DFT results

According to PET-OMat-S (machine-learned potential), YSc3Al2N6 (P3m1) has a ΔEf of -1.59 eV atom⁻¹. According to GGA-PBEsol, beta-MnO2 (P4_2/mnm, tetragonal) has a density of states within about 0.4 eV of the Fermi energy of 0.273 states/eV per atom and a maximum spin magnetic moment on a single atom of 2.162 Bohr magnetons. When MnO2 (P42/mnm) is measured, the ordered moment is 2.34 μB (rutile, for Mn, neutron scattering). At the rev-vdW-DF2 level, InSn (I-4m2, tetragonal) shows a calculated band gap Eg of 0.00 eV. Measurements on InSn (phase not stated) find a band gap of 0 eV (a metal, no gap). At the LDA level, a neutral vacancy on the K sublattice (VK) in perovskite KMgF3 (40-atom supercell) (remark: doubtful) shows a net spin magnetic moment per cell of 0.000 Bohr magnetons and a maximum spin magnetic moment on a single atom of 0.000 Bohr magnetons.